Simulation summary

Compound	Space group	Theory	Remark	Calculated band gap E_g [eV]	experiment
Co4Ge3Sb6Te3	R-3	HSE06	-	0.96	-
Be2Ge3O8	Pmn21	HSE06	-	3.96	-
BaLu2PdO5	Pnma	HSE06	-	3.40	-
r-BS	R-3m	HSE06	-	2.94	optical gap 3.1 eV (rhombohedral (r-BS), powder, absorption onset at 400 nm, p-type, UV-vis absorption)
Sr3La2Al2O7(O2)2	C2/c	HSE06	-	5.06	-
Ni3H2Se	P4/nmm	PBEsol	-	0.00	-
Cs2WO2Cl2F2	Imm2	HSE06	-	5.22	-
TbCuS2	P21/c	HSE06	4f levels left out	2.18	-
SrIF5	Cm	PBE0	-	5.46	-
SbS2	P21/c	HSE06	-	1.08	-
MgZn4InGaO8	R3m	HSE06	-	2.64	-
WSb2O6	Pc	r2SCAN	-	2.19	WSb2O6 (P-1): band gap 2.38 eV (nanostructure, UV-vis absorption edge of a suspension)
CaMg2WN4	Pmn21	DD-r²SCANH with spin-orbit coupling	-	5.18	-
Be3PdTe4	P-4m2	HSE06	-	0.34	-
Y4C3	I-43d	HSE06	-	1.15	-
CsRbHf6O13	Cm	HSE06	-	6.05	-